{"compound": "GdIr4B4", "space_group": "P4_2/n, tetragonal", "method": "r²SCAN", "incompressibility [GPa]": 249}
{"compound": "PtBeZn", "space_group": "P4/nmm", "method": "r²SCAN", "mean atomic volume [A^3/atom]": 12.4}
{"compound": "ScAlCO", "space_group": "R-3m, rhombohedral", "measured": "volume = 11.55 Å³/atom (293 K, diffraction)", "method": "PBE0", "mean atomic volume [A^3/atom]": 11.5}
{"compound": "Pd15Al16", "space_group": "Fm-3m, cubic", "method": "r²SCAN", "magnetic moment per atom [Bohr magnetons per atom]": 0.00}
{"compound": "TaO(PO4)", "space_group": "Cc", "method": "G0W0 from r²SCAN (with r²SCAN's spin-orbit coupling added)", "calculated smallest direct gap from G0W0 with spin-orbit coupling [eV]": 6.07, "calculated energy difference between the lowest direct and fundamental quasiparticle gaps (G₀W₀ including spin–orbit coupling) [eV]": 0.02}
{"compound": "Ti5Ru7Sb3", "space_group": "R3m, rhombohedral", "method": "r²SCAN", "mean atomic volume [A^3/atom]": 15.8}
{"compound": "KNaCa2(BO3)2", "space_group": "P-6, hexagonal", "method": "r²SCAN", "ρ [g cm⁻³]": 2.75, "formation energy with respect to competing phases [meV atom⁻¹]": 29, "cohesive energy Ec [eV/atom]": 5.70}
{"compound": "Th2O2Te3", "space_group": "P4mm, tetragonal", "method": "GGA-PBEsol", "formation energy from the elements [eV/atom]": -2.06}
{"compound": "B2 rubidium hydride", "measured": "RbH (Fm-3m): cohesive energy = 82.8 kcal/mol (298 K); RbH (rock salt, Fm-3m): density = 2.6 g/cm³ (direct determination)", "method": "r²SCAN", "ρ [g cm⁻³]": 3.16, "formation energy with respect to competing phases [meV atom⁻¹]": 36, "cohesive energy Ec [eV/atom]": 1.76}
{"compound": "AlZr4N5", "space_group": "P3m1, trigonal", "method": "r²SCAN", "formation energy from the elements [eV/atom]": -1.73}
{"compound": "TbTl", "space_group": "P4/mmm", "method": "r²SCAN", "remark": "4f moments left out; the magnetic order is undecided", "magnetic moment per atom [Bohr magnetons per atom]": 0.12}
{"compound": "KCuH2", "space_group": "I4/mcm", "method": "r²SCAN+rVV10", "formation energy from the elements [eV/atom]": -0.06}